First-principles data

With DFT (PBEsol), we obtain for a Cl_{S} center (6-fold site) in a sheet of GeBi2S2Te2 (substitution level 1/8) (remark: doubtful) a work function of 4.8 eV. Calculations on a (010) slab of HfCoNiSi2 (hafnium cobalt nickel silicide) (space group C2/m) (5.5 Å thick) with r2SCAN meta-GGA yield a surface energy of 2.6 J/m2. Calculations on a (001) slab of C54 titanium digermanide (space group Fddd) (11.0 Å thick) with revPBE yield a work function of 4.0 eV. Calculations on the (11-20) surface of PbCdSSe (space group R3m) (8.1 Å film) with DFT (PBEsol) yield an electron affinity of 3.3 eV. With r2SCAN meta-GGA, we obtain for MnVAlB2 (manganese vanadium aluminum boride) (space group C2/m) an energy of formation of -0.5 eV/atom. With DFT (PBEsol), we obtain for a sheet of Mn2NiPtCl8 (manganese nickel platinum chloride) (remark: not the ground state) a mean distance to the nearest neighbour of 2.350 Å, a height between the outermost atoms of 3.171 Å, a lattice constant a of 6.941 Å, a lattice constant b of 12.99 Å, a mean distance from Ni to its 6 nearest neighbours of 2.401 Å and a mean distance from Pt to its 6 nearest neighbours of 2.593 Å. With DFT-LDA, we obtain for MoVS2Se2 (space group P-6m2) a density of states within about 0.4 eV of the Fermi level of 0.465 states/eV per atom and a largest spin moment on one atom of 0.000 μB. Calculations on a sheet of ordered GeS0.5Se0.5 (space group P2_1/m) (layer count 2) with rev-vdW-DF2 yield an electron affinity of 3.7 eV. Measurements on Ta2PdSe6 (C2/m) find a = 12.418, b = 3.369, c = 10.395 Å (layered monoclinic, single crystal, 100 K, synchrotron single-crystal XRD, on the paper's own axes). With r2SCAN+D3(BJ), we obtain for Ta2PdSe6 (tantalum palladium selenide) (space group C2/m) a lattice constant a of 12.56 Å, a lattice constant b of 3.381 Å, a lattice constant c of 10.47 Å, a density of 7.838 g/cm³, a mean distance to the nearest neighbour of 2.525 Å and a β of the conventional cell of 116.2 °. Experimentally, Ta (Im-3m) has a work function of 4.15 eV (single crystal, (001) face). With PBE+rVV10L, we obtain for the (001) surface of Ta (space group Pm-3n) (8.5 Å film) a work function of 3.8 eV. Calculations on a (100) slab of ordered Ge0.5Si0.5O2 (space group Pmn2_1) (6.9 Å thick) with PBE0@PBE yield an electron affinity of 4.8 eV. Calculations on Sn4As3 (tin arsenide) (space group R-3m) with DFT (PBE) (remark: doubtful) yield a density of states within about 0.2 eV of the Fermi level of 0.348 states/eV per atom. Calculations on NbRu3Al2 intermetallic (space group P-3m1) with PET-MAD-S 1.6 (machine-learned potential) yield an elastic constant C44 of 134.1 GPa. Calculations on C40 tantalum disilicide with vdW-DF2 yield a density of states within about 0.2 eV of the Fermi level of 0.333 states/eV per atom. With DFT (PBE), we obtain for α-gallium a density of states within about 0.2 eV of the Fermi level of 0.225 states/eV per atom and a mean Fermi velocity of 7.473 10⁵ m/s. With DFT (PBEsol), we obtain for a (10-10) slab of TiSiC2 (space group P6_3mc) (5.6 Å thick) a mean distance to the nearest neighbour of 1.887 Å, a distance between the film's outermost nuclei of 5.027 Å and a shortest distance between two atoms of 1.797 Å. With PBE+D3(BJ), we obtain for As2Si3O9 (space group P6_3/m) a volume of 13 Å³/atom. Calculations on a (100) slab of FeCo2Ni intermetallic (space group I-4m2) (3.5 Å thick) with WC yield a work function of 4.3 eV. With DFT (PBEsol), we obtain for a neutral Mn vacancy in Na2MnCl4 (space group Pbam) (28-atom cell) a net spin moment of the cell of 13 μB and a largest spin moment on one atom of 4.018 μB. With PBEsol0, we obtain for GeSi2N4 (space group Cc) a calculated widest gap near the Fermi level of 5.731 eV and a calculated gap between filled and empty levels of 5.731 eV. With HSE06 hybrid DFT, we obtain for a V_{As}[0] center in ordered AlAs0.5Sb0.5 (space group P3m1) (simulation box of 36 atoms) a net spin moment of the cell of 1 μB and a largest spin moment on one atom of 0.049 μB. Calculations on a sheet of Pt3Se4Te2 (space group P3m1) (layer number N = 1) with DFT-LDA (remark: doubtful) yield a work function of 5.1 eV. With DFT (PBEsol), we obtain for a (100) film of hafnium oxide (HfO2) (thickness ≈ 10 Å, Se substituted for the outermost O) a mean distance to the nearest neighbour of 2.115 Å, a height between the outermost atoms of 11.17 Å and a distance from a replaced site to the nearest atom of the rest of the film of 2.520 Å. With MACE-MPA-0 (machine-learned potential), we obtain for a (010) slab of Pb3HgSeTe3 (space group Amm2) (6.1 Å thick) a surface energy of 0.3 J/m2. With DFT (PBE), we obtain for the (0001) surface of MoRu3 (space group P63/mmc) (8.6 Å film) a density of states within about 0.2 eV of the Fermi level of 1.044 states/eV per atom. With r2SCAN meta-GGA, we obtain for ordered AgMg0.5Zn1.5 (space group Cmcm) a calculated band gap of 0.0 eV. Experiment gives BiFeO3 (R3c) a work function of 4.8 eV. With DFT (PBEsol), we obtain for the (11-20) surface of BiFeO3 (space group R3c) (10.9 Å film) (remark: not the ground state) a work function of 4.8 eV. With r2SCAN meta-GGA, we obtain for a V_{W}[0] center in WFe2B3 (tungsten iron boride) (space group Amm2) (simulation box of 36 atoms) a density of states within about 0.4 eV of the Fermi level of 0.428 states/eV per atom, a spin polarisation near the Fermi level of -24.52 %, a net spin moment of the cell of 24.98 μB and a largest spin moment on one atom of 2.207 μB. Calculations on Hf3ZrTi2N6 (space group C2/m) with r2SCAN meta-GGA yield a density of states within about 0.4 eV of the Fermi level of 0.378 states/eV per atom. With rev-vdW-DF2, we obtain for CoPAs2Cl2 (space group C2) (remark: doubtful: the gap is so narrow that the bands may be inverted) a hole mass (harmonic mean over directions) of 0.668 m_e. With PBE+D3(BJ), we obtain for Sb2SeSI2 (space group Pmc2_1) a volume of 30 Å³/atom. Calculations on a (010) slab of Na6ZnSn2 intermetallic (space group C2/m) (10.9 Å thick) with r2SCAN meta-GGA (remark: doubtful: it includes the strain energy of another functional's geometry) yield a surface energy of 0.4 J/m2.